First-principles data

formula	symmetry	experiment	theory	result
CaMg$_3$Pd$_4$	P4/mmm	-	r2SCAN	field gradient Vzz (Ca) -0.01 ×10²¹ V/m²; field gradient Vzz (Pd) -3.63 ×10²¹ V/m²; field gradient's asymmetry (Pd) 0.53; quadrupole coupling size (Pd) 58.0 MHz; highest NQR line (Pd) 16.6 MHz
SrS$_2$	Immm	SrS2 (C2/c): band gap = 2.47 eV (nanostructure, diffuse reflectance)	HSE06	calculated least direct gap 2.65 eV; calculated band gap with spin-orbit coupling 1.58 eV
MgMo$_2$O$_5$	Cmcm	-	r2SCAN+U	net moment 0.00 μB/atom
Sr2CoN2	C2/m	-	r2SCAN	field gradient Vzz (Co) -2.70 ×10²¹ V/m²; field gradient's asymmetry (Co) 0.48; quadrupole coupling size (Co) 27.5 MHz; highest NQR line (Co) 5.74 MHz
Ba$_{10}$N$_5$Cl$_4$F	R-3m	-	r2SCAN+rVV10	nearest neighbours (Ba–N) 2.77 Å; nearest neighbours (Ba–F) 2.91 Å; nearest neighbours (Ba–Cl) 3.30 Å
TbCr4Al8	I4/mmm	-	r2SCAN	volume 16.2 Å³/atom
Hf$_6$Sn$_2$C	Fm-3m	-	r2SCAN	states at Fermi level with spin-orbit coupling 0.13 per eV per atom
K$_3$Co$_2$Br$_8$	R-3m	-	HSE06	sizes of the largest moments within atomic spheres (Co) 2.50 μB
Ag$_2$Se	Cmcm	-	r2SCAN	unscreened plasma energy of free electrons 1.69 eV; least unscreened plasma energy over polarisations 0.98 eV; lowest plasmon 12.03 eV; interband onset 0.40 eV; sunlight absorbed by an opaque piece 63 %; daylight through a 10 nm film 37 %
K$_2$PaUTe$_4$	P2/m	-	r2SCAN+rVV10	energy of formation -1.20 eV/atom
C$_9$H$_9$F$_3$N$_2$O$_3$S	P2$_1$	-	r2SCAN+rVV10	electrons per atom (filled shells, C 2p) 2.4; band centre from the valence band top (filled shells, C 2p) -5.74 eV; electrons per atom (filled shells, H 1s) 0.6; band centre from the valence band top (filled shells, H 1s) -5.83 eV; electrons per atom (filled shells, O 2p) 4.7; band centre from the valence band top (filled shells, O 2p) -3.26 eV
Sr$_3$Ru$_4$Sn$_4$	I-43m	-	r2SCAN	mean Bader charge (Sr) 1.36 e; mean Bader charge (Ru) -0.69 e; mean Bader charge (Sn) -0.33 e
LiCaTiF$_6$	Cc	-	HSE06	calculated band gap 3.39 eV
Ta$_2$NbZn	P2$_1$/m	-	r2SCAN	colour CIELAB (L*) 78; colour CIELAB (a*) 2; colour CIELAB (b*) 3; colour CIELAB (C*) 4
Ba$_2$AgSn$_7$	P-4m2	-	r2SCAN	states at the Fermi level per eV per atom of its element (Ba 5d) 0.24; states at the Fermi level per eV per atom of its element (Ag 4d) 0.055; states at the Fermi level per eV per atom of its element (Sn 5s) 0.077; states at the Fermi level per eV per atom of its element (Sn 5p) 0.34
NaAc$_2$OsO$_6$	P2$_1$/c	-	r2SCAN	energy above hull 0.0 meV/atom; cohesive energy 5.98 eV/atom; density 9.00 g/cm³; formation energy with spin-orbit coupling -2.649 eV/atom